## tantalum phosphide (space group #225)
PBE results
remark: without LO-TO splitting
highest-frequency Γ mode without LO–TO splitting: 263 cm^-1
experiment: TaP (I41md): highest zone-centre phonon 411 cm⁻¹ (single crystal, Raman at room temperature)

## GaAl3N4 (space group #156), +0.8% [0001] uniaxial strain
r2SCAN results
E_strain: 0.724 meV atom⁻¹
axial stress under uniaxial loading (tensile positive): 2.869 GPa

## Na2TaNbN4 (space group C2/m)
PBE results
E_form: -0.9 eV atom⁻¹

## GeSi3O8 (space group #5)
r2SCAN results
volume: 14 Å³ per atom

## In2Ga2SeSTe2, free-standing 2D crystal
PBEsol results
remark: doubtful
electron affinity: 3.9 eV

## RuCu2Al6 (space group #139), (001) plane strained biaxially by +3%
WC results
calculated VBM–CBM gap: 0.0 eV

## PbFe2TiO6 (space group #146), under biaxial strain of +1% in the (0001) plane, other dimensions fixed
PBE+U results
total magnetic moment per atom: 0.0 μB per atom

## Pd4GeSi (space group P-6m2)
PBEsol results
calculated VBM–CBM gap: 0.0 eV

## TiMo3CN3 (space group #156), (0001) plane strained biaxially by -1.6%
r2SCAN results
DOS within ~0.2 eV of EF: 0.286 states/eV per atom
E_strain: 12.12 meV atom⁻¹
mean in-plane stress σ∥ (positive = tensile): -12.33 GPa

## SrSnO3 (space group Imma), -4.5% biaxial strain in the (001) plane
PBEsol results
static k value: 16
experiment: unstrained SrSnO3 (perovskite, Pnma): static permittivity 18 (ceramic, 293 K, at 1 MHz)

## Cd2SeTe (space group #156), under biaxial strain of +2.4% in the (0001) plane, other dimensions fixed
PBE results
E_strain: 9.026 meV atom⁻¹
mean in-plane stress σ∥ (positive = tensile): 1.932 GPa

## SnGe7Se8 (space group Cm), +2.4% biaxial strain in the (001) plane
rVV10 results
harmonic average of the effective mass of holes over crystal directions: 0.565 m_0
E_strain: 7.013 meV atom⁻¹
mean in-plane stress σ∥ (positive = tensile): 1.721 GPa